First-principles data

| compound | space group | system | functional | remark | result | observed |
|---|---|---|---|---|---|---|
| In2AlSb3 | Imm2 | - | DFT-PBEsol | - | aggregate shear-wave velocity VS 2.107 km/s; Debye temperature derived from elastic moduli 218.6 K | - |
| LiGaS2 | No. 122 | - | DFT (r2SCAN) | - | hole effective mass (harmonic mean over directions) 0.617 mₑ | - |
| LaRuGa | P4/nmm | - | PET-MAD-S 1.6 (machine-learned potential) | - | Hill shear modulus 27.49 GPa; Young's modulus E in the Hill approximation 68.45 GPa; elastic constant C11 124.8 GPa; elastic constant C12 60.13 GPa; elastic constant C13 19.17 GPa; elastic constant C33 39.96 GPa | - |
| AgCuGe2 | No. 164 | - | DFT-PBEsol | - | E_form 0.10 eV atom⁻¹ | - |
| NaNCO | No. 160 | 4 GPa | HSE06@PBE | - | calculated electronic band gap 6.09 eV | - |
| GaBAs2 | No. 115 | - | PET-OMAD-S (machine-learned potential) | doubtful: the cell and its end members may not have kept one structure | mixing enthalpy with respect to F-43m GaAs and F-43m BAs 172.2 meV/atom | - |
| WTiN | Pmn21 | - | DFT-PBEsol | - | volume 11.8 A^3/atom | - |
| BaCO3 | R3m | +3% uniaxial strain along [0001] | DFT-PBEsol | - | aggregate shear-wave velocity VS 2.338 km/s; Debye temperature derived from elastic moduli 314.9 K | - |
| Zr2N2S | P-3m1 | +1% biaxial strain in the (0001) plane | DFT-PBE | - | volume 14.9 A^3/atom | unstrained Zr2N2S (P-3m1): volume 14.43 Å³/atom (diffraction) |
| rock-salt NaF | - | - | DFT-PBEsol | - | volume 12.4 A^3/atom | volume 12.44 Å³/atom (303 K, diffraction) |
| CaGaGeH | No. 156 | - | DFT-PBEsol | without LO-TO splitting | highest Γ-point phonon frequency 1186 cm-1 | - |
| CaZn2Sb2 | P-3m1 | -1.5% biaxial strain in the (0001) plane | optB86b-vdW | - | N(E) within ~0.2 eV of EF 0.032 states/eV per atom; E_strained − E_unstrained 3.486 meV/atom; average in-plane normal stress (+ tensile, − compressive) -1.573 GPa | - |